formula & space group & theory & theoretical band gap [eV] & observed \\
\hline
intermetallic SrCaSn & No. 62 & PBE & 0.32 & - \\
Ruddlesden–Popper Sr$_2$FeO$_3$F & - & r2SCAN & 1.93 & - \\
YO(OH) & No. 36 & r2SCAN+rVV10 & 4.61 & - \\
Mg3N2 & P-3m1 & HSE06 & 2.81 & Mg3N2 (anti-bixbyite, Ia-3): band gap 2.8 eV \\
BaTa$_2$O$_6$ (barium tantalum oxide) & No. 162 & PBE0 & 6.76 & BaTa2O6 (orthorhombic): band gap 4.1 eV \\
Cd$_2$P$_3$Cl & No. 15 & r2SCAN & 1.48 & band gap 1.87 eV (powder) \\
MgCoFe$_4$O$_8$ (magnesium cobalt iron oxide) & No. 12 & r2SCAN+U & 1.46 & - \\
AgBr (silver bromide) & No. 194 & HSE06 & 2.50 & AgBr (Fm-3m): band gap 2.71 eV (single crystal, indirect, cryogenic temperature) \\
Ba2NH & R-3m & DD-r2SCANH with spin-orbit coupling & 2.26 & - \\
Mn$_2$Hf$_3$O$_8$ (manganese hafnium oxide) & No. 166 & PBE & 2.31 & - \\
Li$_2$Mn$_2$Fe$_7$Ge$_9$ (lithium manganese iron germanide) & No. 65 & r2SCAN & 0.00 & - \\
Cs2AgAuCl6 & I4/mcm & HSE06 & 1.96 & - \\
Ba4Mn3MoO12 & R3m & r2SCAN+U & 1.43 & - \\
Cu(OH)F & No. 19 & HSE06 & 4.23 & - \\
BaCa2Br6 & P21/c & HSE06 & 5.50 & - \\
Li$_2$BaSe$_2$ (lithium barium selenide) & No. 139 & r2SCAN & 2.12 & - \\
CsBiCl6 & Fm-3m & HSE06 & 2.09 & - \\
BaLu$_2$ZnO$_5$ (barium lutetium zinc oxide) & No. 59 & HSE06 & 4.21 & - \\
Na2AgHg & F-43m & r2SCAN & 0.00 & - \\
NaLa(CO$_3$)$_2$ & No. 26 & PBE0 & 6.53 & - \\
α-quartz SiO$_2$ & No. 152 & HSE06 & 7.78 & band gap 8.9 eV (hexagonal, direct) \\
CdSi$_2$As$_2$ & No. 1 & HSE06 & 1.51 & - \\
ZnBeGe$_2$N$_4$ & No. 82 & HSE06 & 3.86 & - \\
HfTeS & No. 156 & r2SCAN & 0.17 & - \\
Zn4Fe4N7 & F-43m & r2SCAN & 0.00 & - \\
TaFeP (tantalum iron phosphide) & No. 62 & PBE & 0.00 & - \\
KMgAlF$_6$ (potassium magnesium aluminum fluoride) & No. 216 & PBE & 7.20 & - \\
ordered ZrBr$_{1.5}$Cl$_{0.5}$ & No. 6 & r2SCAN+rVV10 & 0.26 & - \\
Lu(BF$_4$)F$_2$ & No. 82 & HSE06 & 10.16 & - \\
RaAl2Se4 & P2/m & HSEsol & 3.14 & - \\
AgAlSi$_2$O$_6$ & No. 42 & r2SCAN & 3.28 & - \\
K$_2$PdC$_2$ (potassium palladium carbide) & No. 164 & DD-r2SCANH with spin-orbit coupling & 2.65 & optical gap 2.55 eV (at the absorption edge's inflection point, at an unstated temperature, by diffuse reflectance, on a powder) \\